{"formula": "MgTl2ZnF6", "sg": "Fm-3m", "xc": "vdW-DF2", "ΔE_f [eV/atom]": -2.77}
{"formula": "marcasite FeS2", "sg": "Pnnm", "case": "at 4 GPa", "measured": "FeS2 (Pnnm): bulk modulus = 146.5 GPa (powder, high-pressure X-ray diffraction)", "xc": "r2SCAN", "K_0 [GPa]": 175}
{"formula": "Hf2Se3S", "sg": "P-3m1", "xc": "MS0", "remark": "doubtful: it includes the strain energy of another functional's geometry", "mixing energy relative to HfS2 and HfSe2 in the P-3m1 structure [meV per atom]": 2.564}
{"formula": "coloradoite (mercury(II) telluride)", "case": "+0.5% isotropic strain within the (110) plane", "measured": "unstrained HgTe (F-43m): volume = 33.85 Å³/atom (diffraction)", "xc": "PBEsol+SOC", "volume per atom [Å^3/atom]": 34.6}
{"formula": "Ga3BAs4", "sg": "P-4m2", "xc": "PBEsol", "frequency of the lowest Γ-point optical mode (negative values denote imaginary frequencies) [cm-1]": 63.05}
{"formula": "Cs2K3NaH4Cl2", "sg": "C2", "xc": "HSE06", "conduction-band effective mass [m₀]": 0.59}
{"formula": "dihafnium nitride", "sg": "R-3m", "xc": "PBEsol", "computed electronic band gap [eV]": 0.00}
{"formula": "CdTe", "sg": "P42/mnm", "measured": "CdTe (zincblende, F-43m): formation enthalpy = -22.1 kcal/mol, or -0.479 eV/atom", "xc": "r2SCAN", "ΔE_f [eV/atom]": -0.52}
{"formula": "FrAgCu2Se2", "sg": "C2/m", "case": "+2% isotropic strain within the (010) plane", "xc": "PBEsol+SOC", "computed smallest direct gap [eV]": 1.562}
{"formula": "HfZr2TiN4", "sg": "Cmmm", "xc": "MACE-MPA-0 (machine-learned potential)", "ΔE_f [eV/atom]": -1.73}
{"formula": "La2CoGa", "sg": "R3m", "xc": "PET-OMat-S (machine-learned potential)", "K_0 [GPa]": 26}
{"formula": "NbWHfC3", "sg": "P3m1", "xc": "r2SCAN", "volume per atom [Å^3/atom]": 14.2}
{"formula": "ordered InP0.6As0.4", "sg": "C2", "xc": "r2SCAN", "volume per atom [Å^3/atom]": 26.8}
{"formula": "YZnPS", "sg": "R-3m", "xc": "rVV10", "volume per atom [Å^3/atom]": 22.3}
{"formula": "ordered Mg0.2Cd0.8Se", "sg": "I-4", "xc": "PBEsol", "conduction-band effective mass [m₀]": 0.09}
{"formula": "CaSi3Ge", "sg": "Fmm2", "xc": "PET-OMat-S (machine-learned potential)", "K_0 [GPa]": 63}
{"formula": "RbSnSb", "sg": "P3m1", "xc": "PBEsol+D3", "remark": "doubtful: the gap is so narrow that the bands may be inverted", "conduction-band effective mass [m₀]": 0.25}
{"formula": "ordered MoSe0.5Te1.5", "sg": "Pm", "xc": "r2SCAN+D3(BJ)", "frequency of the lowest Γ-point optical mode (negative values denote imaginary frequencies) [cm-1]": 99.82}
{"formula": "Ba2SrZnS4", "sg": "Cmmm", "xc": "r2SCAN", "volume per atom [Å^3/atom]": 29.0}
{"formula": "Au6Ag", "sg": "P4/mmm", "xc": "SOGGA", "volume per atom [Å^3/atom]": 18.0}
{"formula": "TiCo3Al2", "sg": "P4/mmm", "xc": "r2SCAN", "remark": "doubtful", "shear modulus (VRH average) [GPa]": 104.2, "isotropic Young's modulus in the Voigt–Reuss–Hill (VRH) scheme [GPa]": 261.6, "C11 [GPa]": 277.4, "C12 [GPa]": 133.3, "C13 [GPa]": 122.7, "C33 [GPa]": 288.0}
{"formula": "Rb4HCl2Br", "sg": "P2/m", "case": "+0.5% uniaxial strain along [100]", "xc": "r2SCAN", "energy relative to the unstrained structure [meV per atom]": 0.044, "axial stress under uniaxial loading (tensile positive) [GPa]": 0.077}
{"formula": "Ca2ScTaO6", "sg": "R-3", "xc": "r2SCAN+D3(BJ)-ATM", "conduction-band effective mass [m₀]": 0.82}
{"formula": "Hf3TiCN3", "sg": "Amm2", "xc": "r2SCAN+D3(BJ)-ATM", "density of electronic states g(E) within roughly 0.2 eV on either side of the Fermi level [states/eV per atom]": 0.295}